ordered Zr$_{0.5}$Hf$_{0.5}$N in P$\bar{6}$m2 | DFT-PBEsol (remark: without LO-TO splitting) | top optical phonon 653 cm⁻¹
AlVC$_{2}$ in R$\bar{3}$m | PET-OMat-S (machine-learned potential) (remark: without LO-TO splitting) | top optical phonon 769 cm⁻¹
TiRu3Al2 in P-3m1 | DFT-PBEsol (remark: without LO-TO splitting) | top optical phonon 350 cm⁻¹
CdCN2 in R-3m, at 10 GPa | DFT-PBEsol (remark: without LO-TO splitting) | top optical phonon 2126 cm⁻¹
CsCl-type RhIn in Pm$\bar{3}$m | DFT-PBEsol (remark: without LO-TO splitting) | top optical phonon 179 cm⁻¹
zinc-blende lithium iodide in F$\bar{4}$3m | DFT-PBEsol (remark: without LO-TO splitting) | top optical phonon 270 cm⁻¹ [experiment: LiI (Fm-3m): highest zone-centre phonon 144 cm⁻¹ (film, far-infrared transmission)]
TiWRuCu in P4mm | MACE-MPA-0 (machine-learned potential) (remark: without LO-TO splitting) | top optical phonon 224 cm⁻¹
B2 nickel monoaluminide, at 5 GPa | PET-OMAD-S (machine-learned potential) (remark: without LO-TO splitting) | top optical phonon 316 cm⁻¹